First-principles data

r2SCAN gives Cu3AsSe4 (I-42m) a DOS near E_F (about ±0.4 eV) of 0.340 states/eV per atom.
r2SCAN gives Cu1 Rh5 (P4/mmm) (at 4 GPa) an average volume per atom of 13.2 Å³ per atom.
SevenNet-0 (machine-learned potential) gives CaPdF6 (Fm-3m) a formation enthalpy of -2.22 eV/atom.
MN12-SX gives B1 Ga1 P2 (P4̄m2) (-1% uniaxial strain along [001]) a calculated band-gap energy of 1.16 eV.
PBEsol predicts that Al1 Ga1 N1 Sb1 (R3m) has a formation enthalpy of -0.28 eV/atom.
PBE0 predicts that Cs2Rb3KAt6 (Cm) has a calculated band-gap energy of 4.57 eV.
PET-OMAD-S (machine-learned potential) predicts that N1 Ni1 Zr3 (Cmcm) has a bulk modulus of 147 GPa.
optB86b-vdW predicts that Ac1 Cs1 Se2 (P6₃/mmc) (-0.8% biaxial strain in the (11-20) plane) has an energy relative to the unstrained structure of 0.911 meV/atom and an average of the two in-plane principal stresses (tension taken as positive) of -0.459 GPa.
HSE06+D3(BJ) gives Ag1 Au1 Cl4 (C2/c) an average volume per atom of 24.1 Å³ per atom. In experiments on Ag1 Au1 Cl4 (C2/c), the volume is 24.88 Å³/atom (diffraction).
SevenNet-0 (machine-learned potential) gives Heusler NbRu₂Al (-1.6% uniaxial strain along [001]) an average volume per atom of 14.9 Å³ per atom. Experiment gives unstrained NbRu2Al (Fm-3m) a volume of 14.43 Å³/atom (diffraction).
mBEEF predicts that AlB2-type CaSi₂ (at 5 GPa) has an average volume per atom of 19.1 Å³ per atom. Measurements on CaSi2 (P-3m1) at ambient pressure find a volume of 22.25 Å³/atom (diffraction).
HSE06+D3 gives H (Pa3̄) (at 3 GPa) an average nearest-neighbor distance ⟨d_NN⟩ of 0.742 Å, a shortest H–X distance (X in the first shell) of 0.742 Å and a longest H bond length in the first coordination shell of 0.742 Å.